DFT results

According to r²SCAN, cubic SnTiSr₂O₆ (Fm3̄m, no. 225) has a volume of 12.6 Å³/atom.
According to GGA-PBE, rhombohedral Ni₃Bi₃S₈ (R3̄m, no. 166) has a volume of 21.2 Å³/atom.
According to GGA-PBE, hexagonal Ti₄SiPd (P6̄m2, no. 187) has a volume of 15.9 Å³/atom.
According to MACE-MPA-0+D3(BJ) (machine-learned potential), HfSn3O8 (Immm) has a volume of 12.4 Å³/atom.
At the SevenNet-0 (machine-learned potential) level, monoclinic Zr₄CN₃ (C2/m, no. 12) shows a volume of 12.5 Å³/atom.
According to PET-MAD-S 1.6+D3(BJ) (machine-learned potential), tetragonal Al₂AgCuSe₄ (I4̄, no. 82) has a volume of 22.7 Å³/atom.
According to GGA-PBE, Ti2CrWC4 (R-3m) has a volume of 9.8 Å³/atom.
According to PET-MAD-S 1.6 (machine-learned potential), orthorhombic Ga₂InAs₃ (Imm2, no. 44) has a volume of 24.6 Å³/atom.
According to GGA-PBE, rock-salt PbTe (Fm-3m) has a volume of 35.8 Å³/atom. Measurements on PbTe (Fm-3m) find a volume of 33.61 Å³/atom (298 K, diffraction).
According to MACE-MPA-0+D3(BJ) (machine-learned potential), zinc blende GaP (F4̄3m, no. 216) has a volume of 20.2 Å³/atom. When it is measured, the volume is 20.24 Å³/atom (diffraction).
At the GGA-PBEsol level, monoclinic AlGaO₃ (Cm, no. 8) shows a volume of 10.0 Å³/atom.
At the SevenNet-l3i5 (machine-learned potential) level, rhombohedral InScO₃ (R32, no. 155) shows a volume of 12.6 Å³/atom.
According to SevenNet-l3i5 (machine-learned potential), GaScAl2O6 (R3) has a volume of 9.7 Å³/atom.
At the GGA-PBE level, gamma-Ca₃P₂O₈ shows a volume of 11.9 Å³/atom. Experiment gives it a volume of 11.42 Å³/atom (diffraction).
According to GGA-PBE, Ca2ZrTiO6 (C2/m) has a volume of 12.4 Å³/atom.
At the SevenNet-l3i5+D3(BJ) (machine-learned potential) level, rhombohedral Zn₂PI (R3m, no. 160) shows a volume of 24.7 Å³/atom.
At the PET-OMAD-S (machine-learned potential) level, Mg4SnSi3N8 (R3m) shows a volume of 11.6 Å³/atom.
According to r²SCAN, HfZr3N4 (Pm-3m) has a volume of 11.9 Å³/atom.
At the PET-OMat-S (machine-learned potential) level, HfWO4 (P4/mmm) shows a volume of 10.8 Å³/atom.
According to GGA-PBE, tetragonal AlGa₄As₅ (I4̄, no. 82) has a volume of 23.9 Å³/atom.
According to LDA, rhombohedral CdSiSeTe₂ (R3m, no. 160) has a volume of 24.6 Å³/atom.
According to r2SCAN+D3(BJ)-ATM, monoclinic Zn₃CdMg₂O₆ (Cm, no. 8) has a volume of 12.4 Å³/atom.
At the EAM (force field) level, cubic AgAl₃ (Pm3̄m, no. 221) shows a volume of 16.7 Å³/atom.
At the r²SCAN level, scheelite-type TcAgO₄ shows a volume of 13.5 Å³/atom. Experiment gives it a volume of 13.84 Å³/atom (100 K, diffraction).
At the PET-OMat-S (machine-learned potential) level, monoclinic Hg₂CdMg₂S₂Te₃ (Cm, no. 8) shows a volume of 31.1 Å³/atom.
At the GFN1-xTB (tight binding) level, trigonal GeSiC₂ (P3m1, no. 156) shows a volume of 11.8 Å³/atom.
At the GGA-PBE level, tetragonal Ni₂YB₂C (I4/mmm, no. 139) shows a volume of 10.9 Å³/atom.
At the SevenNet-0 (machine-learned potential) level, α-CaF₂ shows a volume of 14.0 Å³/atom. In experiments on CaF2 (Fm-3m), the volume is 13.50 Å³/atom (100 K, diffraction).
At the r²SCAN level, PbSnSe2 (Pmm2) shows a volume of 28.8 Å³/atom.
According to MACE-MPA-0 (machine-learned potential), CoWP (Pnma) has a volume of 12.0 Å³/atom.
At the PET-OMAD-S (machine-learned potential) level, orthorhombic Pb₃SeTe₂ (Immm, no. 71) shows a volume of 31.8 Å³/atom.
According to GGA-PBE, rhombohedral NiCoLa₂ (R3m, no. 160) has a volume of 26.0 Å³/atom.